Computed values

compound	symmetry	case	method	remark	result	observed
ZrMn2Cu3	P4/mmm	-	r2SCAN	-	density of states within about 0.4 eV of the Fermi level 0.758 states/eV per atom; spin polarisation near the Fermi level 2.08 %; largest spin moment on one atom 3.752 μB	-
ordered Hf0.5Zr0.5N	C2/m	-	SCAN	-	density of states within about 0.4 eV of the Fermi level 0.304 states/eV per atom	-
TiAlO3	Pnma	+3% uniaxial strain along [010]	vdW-DF2	-	density of states within about 0.4 eV of the Fermi level 0.399 states/eV per atom; spin polarisation near the Fermi level 96.06 %; largest spin moment on one atom 0.909 μB	-
TaNb2Ni2Al7	Cm	at 16 GPa	SCAN	-	density of states within about 0.4 eV of the Fermi level 0.524 states/eV per atom	-
Ru2SiGe	Fm-3m	-	r2SCAN	-	density of states within about 0.4 eV of the Fermi level 0.192 states/eV per atom; energy relative to the P-3m1 order 14.02 meV/atom	-
Nb2MoReSe8	P3m1	-	LDA	-	density of states within about 0.4 eV of the Fermi level 0.539 states/eV per atom	-
Ag12Al5In	P-62m	-	r2SCAN+SOC	-	density of states within about 0.4 eV of the Fermi level 0.260 states/eV per atom	-
PbSn2HgSe4	Imma	Imma order with 62% unlike pairs	TM	doubtful	density of states within about 0.4 eV of the Fermi level 0.262 states/eV per atom	-
Ba3Nb2ZrO9	P-3m1	-	PBEsol	-	density of states within about 0.4 eV of the Fermi level 0.227 states/eV per atom	-
Ag3HfRh8	P3m1	-	r2SCAN+SOC	-	density of states within about 0.4 eV of the Fermi level 0.925 states/eV per atom	-
iron chromium sulfide	Fd-3m	-0.5% uniaxial strain along [001]	PBEsol	-	density of states within about 0.4 eV of the Fermi level 0.520 states/eV per atom; spin polarisation near the Fermi level 78.02 %; largest spin moment on one atom 2.797 μB; energy relative to the unstrained cell 0.163 meV/atom; uniaxial stress, positive in tension -0.504 GPa	FeCr2S4 (Fd-3m): ordered moment 4.2 μB (for Fe, at 4.2 K, by neutron diffraction, on a powder)
Co4RhNiAl6	Imm2	-1% uniaxial strain along [001]	r2SCAN	-	density of states within about 0.4 eV of the Fermi level 0.350 states/eV per atom; spin polarisation near the Fermi level 38.57 %; largest spin moment on one atom 0.755 μB	-
MnNi3Ga2	P-3m1	spins up-up-down	LDA	-	density of states within about 0.4 eV of the Fermi level 0.640 states/eV per atom; spin polarisation near the Fermi level -9.75 %; largest spin moment on one atom 3.039 μB	-
Ir2As5O12	C2/m	-	PBEsol	-	density of states within about 0.4 eV of the Fermi level 0.368 states/eV per atom; spin polarisation near the Fermi level -1.72 %; largest spin moment on one atom 0.231 μB	-
HfTi2PdNi3P4	Pm	-	MGGAC	-	density of states within about 0.4 eV of the Fermi level 0.325 states/eV per atom	-
LaCuTa2O7Cl	P4/mmm	-	r2SCAN	-	density of states within about 0.4 eV of the Fermi level 0.050 states/eV per atom; spin polarisation near the Fermi level -70.29 %; largest spin moment on one atom 0.670 μB	LaCuTa2O7Cl (phase not stated): ordered moment 0.69 μB (for Cu, neutron diffraction)